DFT results

LDA run on tetragonal carbon bisulfide (P4₂/mnm), P = 2 GPa (remark: without LO-TO splitting) finished: top zone-centre optical mode = 1525 1/cm [measured: CS2 (Cmce) at ambient pressure: highest zone-centre phonon 1530 cm⁻¹ (ATR infrared)]
PBEsol run on Tl2ZnSnSe4 (I-42m) (remark: without LO-TO splitting) finished: top zone-centre optical mode = 243 1/cm
MACE-MPA-0 (machine-learned potential) run on monoclinic Fe₃CoNi₈ (C2/m) (remark: without LO-TO splitting) finished: top zone-centre optical mode = 274 1/cm
MACE-MPA-0 (machine-learned potential) run on orthorhombic Hf₂ZrFe₄Ge₄ (Immm) (remark: without LO-TO splitting) finished: top zone-centre optical mode = 267 1/cm
PET-OMAD-S (machine-learned potential) run on BiMoN3 (Ama2) (remark: without LO-TO splitting) finished: top zone-centre optical mode = 849 1/cm
PBEsol run on orthorhombic La₂NiAs (Pnma) (remark: without LO-TO splitting) finished: top zone-centre optical mode = 189 1/cm
r2SCAN run on TaWN2 (P-6m2), -3.6% biaxial strain in the (0001) plane (remark: without LO-TO splitting) finished: top zone-centre optical mode = 554 1/cm
optB88-vdW run on KNCO (R3m) (remark: without LO-TO splitting) finished: top zone-centre optical mode = 2151 1/cm
HSE06 run on rhombohedral MoW₆Al (R3̄m) (remark: without LO-TO splitting) finished: top zone-centre optical mode = 322 1/cm
MACE-MPA-0 (machine-learned potential) run on Ca2Y3ScO8 (Cm) (remark: without LO-TO splitting) finished: top zone-centre optical mode = 601 1/cm
MACE-MPA-0 (machine-learned potential) run on monoclinic BaSiP₂O₈ (C2/m) (remark: without LO-TO splitting) finished: top zone-centre optical mode = 1135 1/cm
MACE-MPA-0 (machine-learned potential) run on tetragonal Ag₂ScGaS₄ (I4̄2m) (remark: without LO-TO splitting) finished: top zone-centre optical mode = 298 1/cm